First-principles data

Within hybrid DFT (HSE06), WRuCoNi intermetallic in Pmmm (+3% (001) biaxial strain, out-of-plane dimension fixed) is found to have a total magnetic moment per atom of 0.45 μ_B/atom. Sc2TiS4 in Cmmm (on the lattice of Sc2HfS4) was studied in DFT (r2SCAN), where its total magnetic moment per atom equals 0.18 μ_B/atom. Within vdW-DF-cx, MnFeS2 in P-4m2 is found to have a total magnetic moment per atom of 0.29 μ_B/atom. vanadium telluride (VTe₂) in P3̄m1 (shear strain of +3.6% between the [11̄00] and [0001] directions) was studied in r2SCAN+SOC (remark: doubtful: the cells may be in different spin or electronic states, so their differences needn't come from the stated change), where its total magnetic moment per atom equals 0.44 μ_B/atom. WPt2Ni in I4/mmm (on the lattice of TaPt2Ni) was studied in DFT-PBEsol, where its total magnetic moment per atom equals 0.00 μ_B/atom. IrNiCu intermetallic in P3m1 (cell parameters taken from CoNiCu) was studied in hybrid DFT (HSE06), where its total magnetic moment per atom equals 0.34 μ_B/atom. lead rhodium chloride (PbRhCl₆) in R3̄m (cell parameters taken from BaRhCl₆) was studied in DFT (r2SCAN), where its total magnetic moment per atom equals 0.12 μ_B/atom. iron aluminum gallium germanide (Fe₆AlGaGe₄) in Immm was studied in r2SCAN+rVV10, where its total magnetic moment per atom equals 0.99 μ_B/atom. Within DFT (r2SCAN), cobalt iron silicide (Co₂FeSi) in Fm3̄m ((001)-plane biaxial strain: +0.75%) is found to have a total magnetic moment per atom of 1.50 μ_B/atom. As measured, unstrained Co2FeSi (Heusler L2_1, Fm-3m) has a saturation moment per atom of 1.5 μB (low temperature magnetometry). Within optB88-vdW, magnesiocoulsonite (MgV₂O₄) ((001)-plane biaxial strain: +1%) (remark: not the ground state) is found to have a total magnetic moment per atom of 0.56 μ_B/atom. Mn₂CoIn intermetallic in F4̄3m was studied in DFT-PBEsol (remark: not the ground state), where its total magnetic moment per atom equals 1.91 μ_B/atom. Experimentally, Mn2CoIn (F-43m) has a saturation moment per atom of 0.475 μB (polycrystal, 5 K, SQUID). Within rVV10, ZrMo₃S₆Te₂ in P3m1 is found to have a total magnetic moment per atom of 0.01 μ_B/atom. Hg₂MnZnS₂Se₂ in P1 ((001)-plane biaxial strain: +1.5%) was studied in DFT (LDA), where its total magnetic moment per atom equals 0.00 μ_B/atom. Within DFT-PBEsol, MnNiPtAl intermetallic in F4̄3m is found to have a total magnetic moment per atom of 1.03 μ_B/atom. Within LAK, B2 ZnMn (cell parameters taken from TaMn) is found to have a total magnetic moment per atom of 1.91 μ_B/atom. Mn2Fe2HfZrSi4 in C222 was studied in hybrid DFT (HSE06), where its total magnetic moment per atom equals 1.17 μ_B/atom. Within hybrid DFT (HSE06), CaMn2As2 in P-3m1 (+2% biaxial strain in the (0001) plane) (remark: not the ground state) is found to have a total magnetic moment per atom of 2.00 μ_B/atom. MnGa₄ intermetallic in Im3̄m ((111)-plane biaxial strain: -1%) was studied in DFT (LDA), where its total magnetic moment per atom equals 0.00 μ_B/atom. Within MS-B86bl, titanium chromium tin oxide (TiCrSn₂O₈) in Immm is found to have a total magnetic moment per atom of 0.17 μ_B/atom. Within DFT (r2SCAN), cadmium vanadium telluride (CdV₂Te₄) in C2/m is found to have a total magnetic moment per atom of 0.57 μ_B/atom. Within DFT (r2SCAN), ruthenium niobium nitride (Ru₃NbN₄) in Pm3̄m (remark: doubtful) is found to have a total magnetic moment per atom of 0.28 μ_B/atom. manganese tin germanide (Mn₃SnGe₂) in P6/mmm was studied in DFT-PBEsol, where its total magnetic moment per atom equals 0.94 μ_B/atom. VHfS₃Se in P3m1 was studied in HSE06+D3(BJ), where its total magnetic moment per atom equals 0.18 μ_B/atom. Within AM05+U, Mg₃Mn₃Se₄Te₂ in P3m1 (+3% (0001) biaxial strain, out-of-plane dimension fixed) (remark: not the ground state) is found to have a total magnetic moment per atom of 1.25 μ_B/atom.